- CdZnSe2 in P3m1: HSEsol calculated band gap 1.66 eV [experiment: CdZnSe2 (alloy, F-43m): band gap 2.1 eV (experimental value quoted from Adachi's 2009 compilation)]
- hexagonal LuNi5 in P6/mmm, hexagonal: GGA-PBEsol density of states within about 0.2 eV of the Fermi level 1.048 states/eV per atom, spin polarisation near the Fermi level -19.01 %, largest spin moment on one atom 0.316 μB
- tetragonal BAlN2 in P-4m2, tetragonal: RPBE volume 8.3 Å³ per atom
- SnCoPF in P4/mmm: GGA-PBE net moment 0.51 μB per atom
- monoclinic CoPtPd2Si4 in Pm, monoclinic, -2% uniaxial strain along [010]: GGA-PBEsol longest distance from Si to its first shell of neighbours 2.624 Å, mean transverse strain 0.834 %
- monoclinic LaVSe4 in P2/m, monoclinic: PBE+D3(BJ) net moment 0.26 μB per atom
- tetragonal CaPbHf2O6 in P4/mmm, tetragonal: MACE-MPA-0 (machine-learned potential) bulk modulus 170 GPa
- cubic Sn3SiGe4 in P-43m, cubic: DFT-LDA bulk modulus 60 GPa
- CdZnO2 in R3m, +1% biaxial strain in the (11-20) plane: GGA-PBE energy relative to the unstrained cell 1.357 meV/atom, mean in-plane stress, positive in tension 1.612 GPa
- trigonal InGaAs2 in P3m1, trigonal, -1% biaxial strain in the (0001) plane: PET-OMat-S (machine-learned potential) (remark: without LO-TO splitting) top optical phonon 234 cm⁻¹
- Ba2BiSbO6 in Fm-3m, +2.4% biaxial strain in the (001) plane: r²SCAN mean electron mass 0.33 electron masses
- cubic CaB6 in Pm-3m, cubic: SCAN volume 10.1 Å³ per atom [experiment: volume 10.17 Å³/atom (diffraction)]
- tetragonal H2O in P4_2nm, tetragonal: HSE06@PBE calculated smallest direct gap 7.336 eV [experiment: H2O (ice, P63/mmc): optical gap 7.4 eV (ultraviolet absorption edge)]
- monoclinic TiW4 in C2/m, monoclinic, -0.75% uniaxial strain along [010]: EAM (force field) volume 16.2 Å³ per atom
- CoAg in P3m1, -1.5% biaxial strain in the (0001) plane, other dimensions held: optB88-vdW net moment 0.81 μB per atom
- trigonal TaMoS3Se in P3m1, trigonal: GGA-PBE calculated band gap 0.00 eV
- orthorhombic WP2 in Cmc2_1, orthorhombic: optB86b-vdW density of states within about 0.2 eV of the Fermi level 0.181 states/eV per atom
- monoclinic In6PNAs2Sb2 in Cm, monoclinic: HSE calculated band gap 0.00 eV
- SnGe7 in P3m1: MACE-MPA-0 (machine-learned potential) (remark: without LO-TO splitting) top optical phonon 262 cm⁻¹ [experiment: Ge0.875Sn0.125 (alloy, diamond cubic, biaxially strained, Fd-3m): highest zone-centre phonon 295 cm⁻¹ (film, 125 K, Raman spectroscopy)]
- tetragonal CsRb2Ni2F7 in I4/mmm, tetragonal: PBE+U lattice constant a 4.191 Å, lattice constant c 22.35 Å
- hexagonal WTiSi2 in P-6m2, hexagonal: r²SCAN energy of formation -0.24 eV per atom
- tetragonal Mg2GeZnO4 in P4mm, tetragonal, on the lattice of Mg2CdZnO4: HSE (remark: doubtful: the step to a band edge, which was taken from another method's bands, may not hold here) calculated band gap 0.45 eV
- Sc2InP3 in P-6m2: MACE-MPA-0 (machine-learned potential) volume 19.9 Å³ per atom
- SbVTe4 in P-6m2: PET-OMat-S (machine-learned potential) (remark: doubtful: it includes the strain energy of another functional's geometry) energy of formation -0.04 eV per atom
- cubic perovskite PbSnO3 in Pm-3m, cubic: GGA-PBEsol shear modulus (Hill average) 86.34 GPa, Young's modulus (Hill average) 220.1 GPa, elastic constant C11 293.6 GPa, elastic constant C12 97.51 GPa, elastic constant C44 79.33 GPa
- Mg2SnSiO6 in R3: PBE+D3(BJ) volume 10.1 Å³ per atom
- cubic TiCo2Mn in Fm-3m, cubic: GGA-PBEsol volume 11.9 Å³ per atom
- monoclinic TaNbO5 in Pm, monoclinic, +1% uniaxial strain along [001]: DFT-LDA (remark: doubtful) lattice constant b 3.805 Å, mean distance to the nearest neighbour 1.893 Å, shortest distance from O to its first shell of neighbours 1.838 Å
- tetragonal K2BiNbO6 in P4/mmm, tetragonal: PET-OMat-S (machine-learned potential) elastic constant C44 65.66 GPa, Poisson's ratio (Hill average) 0.191, longitudinal speed of sound in a polycrystal 6.407 km/s, transverse speed of sound in a polycrystal 3.959 km/s, elastic Debye temperature 533.8 K
- tetragonal Li2Mg3As2Te in P4/mmm, tetragonal: PET-OMAD-S (machine-learned potential) shear modulus (Hill average) 22.99 GPa, Young's modulus (Hill average) 59.41 GPa, elastic constant C11 90.14 GPa, elastic constant C12 46.04 GPa, elastic constant C13 25.98 GPa, elastic constant C33 64.95 GPa
- tetragonal Ba2FeNbO6 in P4/mmm, tetragonal, at 7.5 GPa: r²SCAN volume 12.9 Å³ per atom
- monoclinic Pb4SSeTe2 in C2/m, monoclinic: GGA-PBE (remark: doubtful) hole mass (harmonic mean over directions) 0.133 m_e